Computed values

r2SCAN+U run on copper chromite (CuCr2O4) (I41/amd) finished: bulk modulus B0 = 189 GPa [lab value: bulk modulus = 152 GPa (powder, 300 K, diamond-cell X-ray diffraction in helium)]
r2SCAN run on Li7Nb12O24 (P-1) finished: bulk modulus B0 = 124 GPa
r2SCAN run on protoenstatite (magnesium metasilicate) finished: bulk modulus B0 = 116 GPa [lab value: bulk modulus = 112 GPa (protoenstatite, 298 K, adiabatic)]
r2SCAN run on I1 O4 Sb1 Y4 (C2/m) finished: bulk modulus B0 = 80 GPa
r2SCAN run on B2 Fe4 Si1 W1 (I4/mcm) finished: bulk modulus B0 = 199 GPa
r2SCAN run on N4 Ni1 Ti3 (P21/m) finished: bulk modulus B0 = 237 GPa
r2SCAN+rVV10 run on C12 F6 K1 P1 (P-1) finished: bulk modulus B0 = 75 GPa
r2SCAN run on beta-germanium nitride (P63/m) finished: bulk modulus B0 = 199 GPa [lab value: bulk modulus = 218 GPa (β)]
r2SCAN run on rock-salt barium sulfide finished: bulk modulus B0 = 45 GPa [lab value: bulk modulus = 55.1 GPa (powder, isothermal, pressure derivative assumed 5.5, static compression)]
r2SCAN+U run on LiMn2O4 (P4332) finished: bulk modulus B0 = 124 GPa [lab value: LiMn2O4 (cubic spinel, Fd-3m): bulk modulus = 119 GPa (powder, 300 K, high-pressure synchrotron XRD)]
r2SCAN run on Cd1 Mn1 (Pm-3m) finished: bulk modulus B0 = 78 GPa
r2SCAN+U run on manganese orthosilicate (Mn2SiO4) (Pnma) finished: bulk modulus B0 = 129 GPa [lab value: bulk modulus = 128 GPa (300 K, isothermal, isotropic average)]